At the DFT-r2SCAN level, Ba$_{4}$O$_{3}$F$_{2}$ in C2/m shows a modulus of rigidity of 19.2 GPa, a modulus of elasticity of 51.4 GPa, a ν of 0.34, a mass per unit volume of 5.00 g/cc, an incompressibility K of 51.9 GPa and an elastic anisotropy index Aᵁ of 0.55. At the DFT-r2SCAN level, Cs$_{2}$Tl$_{2}$PtO$_{6}$ in C2/m shows a modulus of rigidity of 27.6 GPa, a modulus of elasticity of 73.5 GPa, a ν of 0.33, a mass per unit volume of 7.96 g/cc, an incompressibility K of 68.3 GPa and an elastic anisotropy index Aᵁ of 1.9. According to r2SCAN+rVV10, C6H4Cl2CuN2 in P21/c has a modulus of rigidity of 5.2 GPa, a modulus of elasticity of 13.9 GPa, a ν of 0.34, a mass per unit volume of 2.03 g/cc, an incompressibility K of 14.4 GPa and an elastic anisotropy index Aᵁ of 2.4. At the DFT-r2SCAN level, NaP7 in I41/acd shows a modulus of rigidity of 10.6 GPa, a modulus of elasticity of 26.7 GPa, a ν of 0.26, a mass per unit volume of 2.08 g/cc, an incompressibility K of 18.1 GPa and an elastic anisotropy index Aᵁ of 0.75. At the DFT-r2SCAN level, LaYSc$_{4}$ in Cmcm shows a modulus of rigidity of 30.5 GPa, a modulus of elasticity of 74.2 GPa, a ν of 0.22, a mass per unit volume of 4.02 g/cc, an incompressibility K of 43.5 GPa and an elastic anisotropy index Aᵁ of 0.68. According to DFT-r2SCAN, TaNi$_{4}$Al$_{5}$ in P4/mmm has a modulus of rigidity of 93.5 GPa, a modulus of elasticity of 238 GPa, a ν of 0.27, a mass per unit volume of 7.22 g/cc, an incompressibility K of 176 GPa and an elastic anisotropy index Aᵁ of 0.68. At the DFT-r2SCAN level, CaMgCu$_{4}$ in F$\bar{4}$3m shows a modulus of rigidity of 33.4 GPa, a modulus of elasticity of 88.6 GPa, a ν of 0.33, a mass per unit volume of 5.70 g/cc, an incompressibility K of 86.0 GPa and an elastic anisotropy index Aᵁ of 0.10. According to DFT-r2SCAN, SrRhZn in P4/nmm has a modulus of rigidity of 23.4 GPa, a modulus of elasticity of 58.3 GPa, a ν of 0.24, a mass per unit volume of 6.00 g/cc, an incompressibility K of 32.9 GPa and an elastic anisotropy index Aᵁ of 1.4. At the DFT-r2SCAN level, ScZr$_{3}$Sn in P$\bar{1}$ shows a modulus of rigidity of 36.9 GPa, a modulus of elasticity of 97.7 GPa, a ν of 0.32, a mass per unit volume of 6.34 g/cc, an incompressibility K of 92.0 GPa and an elastic anisotropy index Aᵁ of 0.56. Experimentally, HoVO4 (I41/a) has a bulk modulus of 160 GPa (powder, high-pressure XRD in argon). At the DFT-r2SCAN level, scheelite-type HoVO$_{4}$ shows a modulus of rigidity of 67.2 GPa, a modulus of elasticity of 177 GPa, a ν of 0.32, a mass per unit volume of 6.68 g/cc, an incompressibility K of 163 GPa and an elastic anisotropy index Aᵁ of 0.42. According to DFT-r2SCAN, TiCu$_{4}$ in I4/m has a modulus of rigidity of 55.9 GPa, a modulus of elasticity of 150 GPa, a ν of 0.34, a mass per unit volume of 8.15 g/cc, an incompressibility K of 160 GPa and an elastic anisotropy index Aᵁ of 2.7. At the DFT-r2SCAN level, Zr$_{2}$TiIn$_{3}$ in Cmmm shows a modulus of rigidity of 56.6 GPa, a modulus of elasticity of 142 GPa, a ν of 0.26, a mass per unit volume of 7.54 g/cc, an incompressibility K of 97.3 GPa and an elastic anisotropy index Aᵁ of 0.65. At the r2SCAN+U level, ZnMnO$_{3}$ in R$\bar{3}$ shows a modulus of rigidity of 63.2 GPa, a modulus of elasticity of 171 GPa, a ν of 0.35, a mass per unit volume of 5.72 g/cc, an incompressibility K of 190 GPa and an elastic anisotropy index Aᵁ of 2.1. According to r2SCAN+rVV10, RbSmTe$_{2}$ in R$\bar{3}$m has a modulus of rigidity of 18.7 GPa, a modulus of elasticity of 46.7 GPa, a ν of 0.25, a mass per unit volume of 5.37 g/cc, an incompressibility K of 30.9 GPa and an elastic anisotropy index Aᵁ of 1.0. According to DFT-r2SCAN, CaPdSi in Imm2 has a modulus of rigidity of 42.2 GPa, a modulus of elasticity of 110 GPa, a ν of 0.30, a mass per unit volume of 5.09 g/cc, an incompressibility K of 90.0 GPa and an elastic anisotropy index Aᵁ of 0.22. At the DFT-r2SCAN level, Ba$_{2}$SrAl$_{2}$Si$_{2}$ in Immm shows a modulus of rigidity of 24.4 GPa, a modulus of elasticity of 60.1 GPa, a ν of 0.23, a mass per unit volume of 3.70 g/cc, an incompressibility K of 36.7 GPa and an elastic anisotropy index Aᵁ of 0.61.